First-principles data

- Cd₂K₂STeSe (Cm, monoclinic): LAK calculated min. direct gap 1.912 eV
- Al₂CrNb₃C₂ (P3m1, trigonal): vdW-DF2 N(E) within ~0.2 eV of E_F 0.433 states/eV per atom
- V₂MgS₄ (Imm2, orthorhombic), at 4 GPa: HSE calculated E_g 0.8 eV
- Sr₂Ta₂O₇ (strontium pyrotantalate) (Cmc2₁, orthorhombic), -0.75% uniaxial strain along [010]: GGA-PBEsol calculated E_g 2.9 eV; vs observed: unstrained Sr2Ta2O7 (Cmcm): band gap = 4.6 eV
- Ge₆Si₃C (R3m, rhombohedral): TPSS calculated E_g 0.0 eV
- Pb3MnBi2O9 (P-3m1): r²SCAN crystal density 9.575 g/cm³, mean nearest-neighbour distance 2.154 Å, lattice constant a 5.808 Å, c lattice constant 7.352 Å, avg. NN distance at the Pb site (12 neighbors) 2.942 Å
- RuNi₂Pt₁₂ (I4/m, tetragonal): PBEsol+DMFT calculated E_g 0.0 eV
- BiSc₂Y₂Se₃ (Cmmm, orthorhombic): PET-MAD-S 1.6 (machine-learned potential) average volume per atom 24 Å³ per atom